wurtzite ZnSe ((101̄0) biaxial strain, ε = -1.5%) was studied in HISS, where its theoretical direct band gap equals 2.957 eV. Measurements on unstrained ZnSe (wurtzite, P63mc) find a band gap of 2.8 eV (0 K, direct).
Within DFT-HSE06, KNa2ZnH5 in Immm (-1% biaxial strain in the (001) plane) is found to have a theoretical direct band gap of 2.942 eV.
Within HSE12, MgGaAlSeS2Te in P1 (+0.8% biaxial strain in the (001) plane) is found to have a theoretical direct band gap of 3.327 eV, an elastic strain energy of 0.466 meV per atom and an average in-plane normal stress (+ tensile, − compressive) of 0.363 GPa.
OsGa3 in P42/mnm was studied in optB88-vdW, where its theoretical direct band gap equals 0.825 eV.
Within DSH, HfTi₂SiO₈ in Imm2 is found to have a theoretical direct band gap of 4.194 eV.
Within r²SCAN+D3(BJ), MoW₂N₆ in C222 (under 1 GPa pressure) is found to have a theoretical direct band gap of 1.214 eV.
Zr₂PbGeS₆Se₂ in Cm (under 1.5 GPa pressure) was studied in HSE06+D3(BJ), where its theoretical direct band gap equals 1.222 eV.
wurtzite BAs in P6₃mc (under 4 GPa pressure) was studied in GFN1-xTB (tight binding), where its theoretical direct band gap equals 2.599 eV. When BAs (zinc blende, F-43m) at ambient pressure is measured, the smallest direct gap is 4.12 eV (300 K, spectroscopic ellipsometry).
Within DFT-HSE06, Cd₄Zn₂Se₅Te in P3m1 (under 2 GPa pressure) is found to have a theoretical direct band gap of 0.778 eV.
L-Mg₂NF ((110) biaxial strain, ε = +2%) was studied in HSE06@PBE, where its theoretical direct band gap equals 3.407 eV.
Within r²SCAN+D3(BJ), CdI2-type NiO₂ (uniaxial [11̄00] strain of +1.5%, laterally clamped) is found to have a theoretical direct band gap of 1.345 eV.
RbTlS in R3m was studied in DFT-r2SCAN, where its theoretical direct band gap equals 1.943 eV.
Within MGGAC, Sb2O5 in Fdd2 (-2% biaxial strain in the (001) plane) is found to have a theoretical direct band gap of 2.267 eV.
Within DFT-HSE06, LiInS in Cmcm is found to have a theoretical direct band gap of 0.698 eV and a mh* (harmonic average over directions) of 0.148 m0.
BeSe in P4₂/mnm was studied in DFT-HSE06, where its theoretical direct band gap equals 4.279 eV. In experiments on BeSe (zincblende, F-43m), the smallest direct gap is 5.5 eV (direct gap at zone centre).
Within DFT (LDA), InAlSTe in Pm (+1% biaxial strain in the (001) plane) is found to have a theoretical direct band gap of 1.287 eV.
SrAsH in P2₁/m was studied in PBEsol+SOC, where its theoretical direct band gap equals 0.414 eV.
Within GLLB-SC, Pb₂MgS₂Se in P3̄m1 is found to have a theoretical direct band gap of 1.554 eV.
CdMgS2 in Pmn21 was studied in DFT-HSE06, where its theoretical direct band gap equals 3.042 eV.
Within DFT-r2SCAN, K₄H₄TeSSe₂ in Cm is found to have a theoretical direct band gap of 3.312 eV.
YScO3 in Imma was studied in mBJ, where its theoretical direct band gap equals 4.856 eV.
Within DD-r²SCANH, Cs₂RbRhF₆ in R3̄ (+1.5% [112̄0]/[0001] shear strain) is found to have a theoretical direct band gap of 8.063 eV.
CaInSnH in P3m1 was studied in DFT-PBEsol (remark: doubtful: the gap is so narrow that the bands may be crossed or inverted), where its theoretical direct band gap equals 0.915 eV.
Within DFT-HSE06, In3Ga2AlSb6 in C222 is found to have a theoretical direct band gap of 0.562 eV.